Computed values

MACE-MPA-0 (machine-learned potential) run on NiAs-type NbS (P6₃/mmc, no. 194), +3% biaxial strain in the (10-10) plane (remark: without LO-TO splitting) finished: highest zone-center phonon frequency = 337 cm⁻¹
HSE06 run on chalcopyrite MgSiAs₂ finished: volume = 23.4 Å³ per atom
PET-MAD-S 1.6 (machine-learned potential) run on HgInPTe (R3m, no. 160), on the lattice of HgInPSe finished: lowest optical phonon at the zone centre (negative if imaginary) = 13.05 cm⁻¹
r²SCAN run on ordered Ge₀.₈₇₅Si₀.₁₂₅ (Cm, no. 8), +4.5% shear strain between [100] and [010] (remark: without LO-TO splitting) finished: highest zone-center phonon frequency = 394 cm⁻¹
PBEsol run on TiNbAu (P4/nmm, no. 129) finished: formation energy = -0.32 eV per atom
HSE06 run on TaSi2C3 (Imm2) finished: lowest optical phonon at the zone centre (negative if imaginary) = 162.2 cm⁻¹
PBEsol run on HfZr₃CN₂ (Imm2, no. 44), on the lattice of HfNb3CN2 finished: density of states within about 0.2 eV of the Fermi level = 0.607 states/eV per atom
r²SCAN run on InGaN2 (P-4m2), at 5 GPa finished: calculated band gap = 0.76 eV [measured: In0.5Ga0.5N (alloy, wurtzite, P63mc): band gap = 1.75 eV (film, 295 K, optical absorption)]